First-principles data

orthorhombic ordered Hf0.25Ti0.75 in Imm2 | WC (remark: doubtful: it includes the strain energy of another functional's geometry) | energy of formation 0.04 eV per atom
zinc-blende MgSe in F-43m | DFT (PBE) | volume 26.9 Å³ per atom
monoclinic Co2 Fe1 Ni2 in C2/m, (100) facet, 3.5 Å film | DFT (PBE) | density of states within about 0.2 eV of the Fermi level 1.338 states/eV per atom | spin polarisation near the Fermi level -75.43 % | largest spin moment on one atom 2.813 μB
BaNa9 in P-6m2, (11-20) surface, 3.9 Å film | DFT (PBE) | work function 2.72 eV
cubic silver in Fm-3m, (111) facet, 9.6 Å film | DFT (PBE) | density of states within about 0.2 eV of the Fermi level 0.309 states/eV per atom
Ir4Pt in I4/m, (110) surface, 8.6 Å film | DFT (PBEsol) | surface energy 3.36 J/m²
3R-niobium disulfide | DFT (PBEsol) | density of states within about 0.2 eV of the Fermi level 0.851 states/eV per atom | mean Fermi velocity 2.561 10⁵ m/s
TaNb2Ge6 in C222 | MACE-MPA-0 (machine-learned potential) | volume 16.3 Å³ per atom
HfWCo2Si2 in Pmc21, (010) surface, 14.1 Å film | DFT (PBE) | mean distance to the nearest neighbour 2.396 Å | distance between the film's outermost nuclei 12.92 Å | shortest distance between two atoms 2.264 Å
Fe2AsPTe6, sheet | SCAN | net moment 0.29 μB per atom
Ca6HfO8 in Fm-3m, neutral O vacancy (6-fold site), 30-atom cell, from the pure elements | MACE-MPA-0 (machine-learned potential) | defect formation energy 7.45 eV
Ba2ZnSb2 in C2/c, Au substituting for Zn, 1 in 6 | DFT (PBE) (remark: doubtful: it includes the strain energy of another functional's geometry) | substitution energy 0.30 eV
monoclinic ordered Zr0.5Ti0.5O2 in C2/m | DFT-LDA | calculated widest gap near the Fermi level 3.238 eV | calculated gap between filled and empty levels 3.238 eV [measured: Zr0.5Ti0.5O2 (alloy, Pbcn): band gap 3.65 eV (diffuse reflectance at room temperature)]
Si5C in I-4m2, P substituting for Si (site 2 of 3), 1 in 45 | DFT (r2SCAN) | substitution energy -0.27 eV
monoclinic Cu3 Ni2 in C2/m | PET-OMat-S (machine-learned potential) (remark: without LO-TO splitting) | top optical phonon 252 cm⁻¹
C16 Al2Cu, point defect Al_Cu⁰, 24-atom cell, Al-rich | revPBE (remark: doubtful: it includes the strain energy of another functional's geometry) | defect formation energy 0.39 eV
S2 Se4 Sn3, point defect Ga_Sn (next to 3 S and 3 Se) in a sheet, 1 in 9 | hybrid DFT (HSE06) (remark: doubtful) | ionization potential 6.40 eV
hexagonal C2 Ga1 V1 in P6_3mc, (10-10) facet, 11.4 Å film | DFT (PBE) | surface energy 1.62 J/m²
indium nitride, (110) slab, about 11 Å thick, with Al for the outermost In | PBE0@PBE | calculated band gap 1.80 eV
3R-gallium selenide | rev-vdW-DF2 | volume 24.9 Å³ per atom [measured: GaSe (P63/mmc): volume 24.13 Å³/atom (diffraction)]
monoclinic ordered W0.5Mo0.5S0.5Se1.5 in Cm, freestanding sheet, 2 layers | r²SCAN+rVV10 | calculated band gap 1.21 eV
Td-tungsten ditelluride, freestanding sheet, 2 layers | DFT (PBE) | density of states within about 0.2 eV of the Fermi level 0.193 states/eV per atom
AgCu2Sn in Cmcm | PET-OMAD-S (machine-learned potential) | volume 15.3 Å³ per atom
orthorhombic ordered Si0.5Sn0.5 in Pmma, (001) facet, 18.3 Å film, hydrogen-capped | DFT (PBE) | ionization potential 4.25 eV
orthorhombic ZnSb in Pbca | DFT (PBEsol) | lattice constant a 6.151 Å | lattice constant b 7.683 Å | lattice constant c 8.058 Å | density 6.528 g/cm³ | mean distance to the nearest neighbour 2.638 Å | shortest distance between two atoms 2.638 Å [measured: a = 6.162 Å (orthorhombic ZnSb, single crystal, 9 K, single-crystal XRD, on the paper's own axes), density 6.38 g/cm³]
rhombohedral ordered Cd0.5Zn0.5Se in R3m, (11-20) facet, 8.3 Å film | PBEsol+D3(BJ) | surface energy 0.63 J/m²
trigonal Al2 As3 B1 in P3m1, point defect As_Al⁰ (site 2 of 2), 24-atom cell | hybrid DFT (HSE06) | calculated gap between filled and empty levels 0.000 eV
molybdenum, (001) slab, about 11 Å thick, with Ta for the outermost Mo | DFT (PBEsol) | mean distance to the nearest neighbour 2.692 Å | height between the outermost atoms 9.296 Å | distance from a replaced site to the nearest atom of the rest of the film 2.680 Å
hafnium diselenide, point defect P_Se in a sheet, under -0.8% of biaxial strain in its plane, 12.5% P | r²SCAN+rVV10 (remark: doubtful) | work function 6.16 eV
tetragonal ordered Sc0.75Ga0.25N in P4/mmm | DFT (PBEsol) | calculated gap between filled and empty levels 0.139 eV
monoclinic Bi1 Br2 Cd2 O4 Y1 in Pm, point defect S_Br (2-fold site), 25% S | DFT (PBE) | net spin moment of the cell 1 μB | largest spin moment on one atom 0.292 μB
Hf2NO in R-3m | AM05 | density of states within about 0.4 eV of the Fermi level 0.377 states/eV per atom